DFT results

crystal	symmetry	system	lab value	theory	result
ZnAu2F8	P2_1/c	(001) slab, terminated by F over F and Au, from the bulk band edges	-	DFT-HSE06	E_vac − E_VBM 10.47 eV
D024 TiPt3	-	-	TiPt3 (P-3m1): volume 14.61 Å³/atom (diffraction)	DFT-r2SCAN	volume per atom 15.1 Å3/atom
ThCr2Si2-type BaRu2As2	-	neutral As-site vacancy (V_As), in the arsenic-rich limit	-	DFT-r2SCAN	ΔEf 4.61 eV
MnP5O15	P2_1/m	-	-	r²SCAN+U+rVV10	single-layer total magnetization 4 μB per formula unit; layer height h from lowest to highest nucleus 11.13 Å; interlayer distance in the bulk crystal 8.53 Å; shortest interlayer contact distance d_min 2.84 Å